MgSnF6 in R-3 / DFT-HSE06 / calculated minimum direct band gap: 7.694 eV
sodium lithium lead antimonide Na₂Li₂PbSb₂, (101̄1) thin film, thickness t ≈ 8 Å (ordered-cell indices), In substitution at the outermost Li sites / HSEsol / calculated minimum direct band gap: 1.100 eV
Mg₂Cd₃S₄Se(112̄0) slab in R3m, #160, t_film = 8.2 Å / TPSS / calculated minimum direct band gap: 2.243 eV
Cd₅S₃Se₂ in Immm, #71 / r²SCAN+SOC / calculated minimum direct band gap: 0.487 eV
CaAlAsO in P6₃mc, #186 / HLE16 / calculated minimum direct band gap: 3.080 eV
GaNbO4 in P2/c, (001) surface, 7.4 Å film / HISS+SOC / calculated minimum direct band gap: 5.056 eV
B4CO4 in I-4, (110) surface, 12.1 Å film / HISS / calculated minimum direct band gap: 7.265 eV
zirconium diselenide in R3̄m, #166, 2D form, number of layers: 3 / vdW-DF-cx / calculated minimum direct band gap: 1.078 eV; vs experiment: bulk ZrSe2 (P-3m1): smallest direct gap = 1.61 eV
In₃Ga₂AsSb₄(100) slab in Imm2, #44, t_film = 8.9 Å / DFT-HSE06 / calculated minimum direct band gap: 1.084 eV
Pb4CdS5 in Immm, (100) surface, 4.1 Å film / DFT-HSE06 (remark: doubtful: the cells may differ in a second way, such as a distortion that only some of them made, so their differences needn't come from the stated change) / calculated minimum direct band gap: 2.455 eV
Cd₂SSe(110) slab in I4₁/amd, #141, t_film = 3.9 Å / DFT-r2SCAN / calculated minimum direct band gap: 1.369 eV
cadmium mercury telluride Cd₂Hg₃Te₅ in Imm2, #44 / DFT-HSE06 / calculated minimum direct band gap: 0.506 eV
HgSe in Pnma, sheet, 1 layer / HISS / calculated minimum direct band gap: 2.040 eV / hole effective mass (harmonic mean over directions): 0.301 m_e; vs experiment: bulk HgSe (F-43m): band gap = 0.0 eV (zero-gap material)
HfZrO4 in I41/amd, (110) surface, 3.6 Å film / DFT-HSE06 / calculated minimum direct band gap: 5.134 eV
barium molybdenum telluride BaMo₃Te₃ in P6₃/m, #176, (0001) slab, t_film = 4.6 Å / DFT-r2SCAN / calculated minimum direct band gap: 1.149 eV
cesium magnesium thallium chloride CsMgTlCl₆ in P312, #149, (112̄0) slab, t_film = 6.6 Å / DFT (LDA) / calculated minimum direct band gap: 1.788 eV